Simulation summary

We ran DFT-HSE06 on orthorhombic ClGaHfS4 in Pmmn and found that its calculated E_gap is 1.63 eV.
When PtSeS in P212121 is calculated with r2SCAN+rVV10, the calculated E_gap is 1.16 eV.
We ran DFT-r2SCAN on orthorhombic B2LuMn2Tc in Cmmm and found that its calculated E_gap is 0.00 eV.
When monoclinic Cr2O8RbTl3 in P21/m is calculated with r2SCAN+rVV10, the calculated E_gap is 2.43 eV.
We ran DFT-HSE06 on trigonal I2Pb2Se in P-3m1 and found that its calculated E_gap is 1.86 eV.
We ran DFT-r2SCAN on orthorhombic AsCsHgRu in Pmmn and found that its calculated E_gap is 0.00 eV.
When rhombohedral LiLuS2 in R-3m is calculated with DFT-HSE06, the calculated E_gap is 2.97 eV.
We ran DFT-HSE06 on CuPt-ordered In0.5Al0.5P and found that its calculated E_gap is 2.03 eV. In experiments on In0.5Al0.5P (alloy, F-43m), the smallest direct gap is 2.69 eV (film, 5 K).
We ran DFT-HSE06 on Tl2BiGaTe4 in I-42m and found that its calculated E_gap is 0.60 eV.
When orthorhombic F5LuMg in P212121 is calculated with DFT-HSE06, the calculated E_gap is 9.17 eV.
We ran DD-r2SCANH with spin-orbit coupling on monoclinic C4N4PbS4Zn in C2 and found that its calculated E_gap is 4.72 eV.
When monoclinic H7PSi7 in Pm is calculated with r2SCAN+rVV10, the calculated E_gap is 2.12 eV.
When orthorhombic H4K2ORb2 in Fmm2 is calculated with DFT-HSE06, the calculated E_gap is 4.28 eV.
When orthorhombic Ac2Ge2O9Ti in I222 (start: r²SCAN) is calculated with GW (G₀W₀@r2SCAN), the calculated E_gap is 3.80 eV.
We ran DFT-r2SCAN on Li2BaTiTe4 in I-42m and found that its calculated E_gap is 1.14 eV.
We ran DFT-HSE06 on hexagonal OSeSrZn in P63mc and found that its calculated E_gap is 3.19 eV.
We ran DFT-r2SCAN on hexagonal AlCuSc in P-62m and found that its calculated E_gap is 0.00 eV.
We ran DD-r2SCANH with spin-orbit coupling on rhombohedral H3LiN4W2 in R3m and found that its calculated E_gap is 1.46 eV.
We ran G0W0 with spin-orbit coupling on trigonal GeI2La2 in P-3m1 and found that its calculated E_gap is 0.55 eV.
We ran DFT-HSE06 on cubic HgLi3N in Pm-3m and found that its calculated E_gap is 0.00 eV.
When orthorhombic Cl2LiO4Sb3 in Amm2 is calculated with DFT-HSE06, the calculated E_gap is 2.91 eV.
We ran DFT-HSE06 on tetragonal Br3InNa2 in P4/nmm and found that its calculated E_gap is 2.76 eV.
When monoclinic potassium metaphosphate in P21/c is calculated with DD-r2SCANH, the calculated E_gap is 10.16 eV.
When monoclinic Li2O17Ti8 in C2/m is calculated with r2SCAN+rVV10, the calculated E_gap is 3.44 eV.
We ran DFT-HSE06 on orthorhombic aluminum thiophosphate in I222 and found that its calculated E_gap is 3.56 eV.
We ran DFT-HSE06 on hexagonal NaO2Ta in P-6m2 and found that its calculated E_gap is 2.23 eV.
When Ba2ZrS4 in I4/mmm is calculated with DFT-HSE06, the calculated E_gap is 1.36 eV.
We ran DFT-HSE06 on RaGeO3 in C2/c and found that its calculated E_gap is 5.13 eV.
When orthorhombic O4Sr3 in Imm2 is calculated with DD-r2SCANH with spin-orbit coupling, the calculated E_gap is 6.68 eV.
When barylite-1O (BaBe2O7Si2) is calculated with DFT-HSE06, the calculated E_gap is 7.64 eV.
We ran DFT-HSE06 on monoclinic K3O12Sc2V3 in C2/c and found that its calculated E_gap is 4.84 eV.
When tetragonal Ag2AsK in P4/nmm is calculated with HSE06 with spin-orbit coupling, the calculated E_gap is 1.34 eV.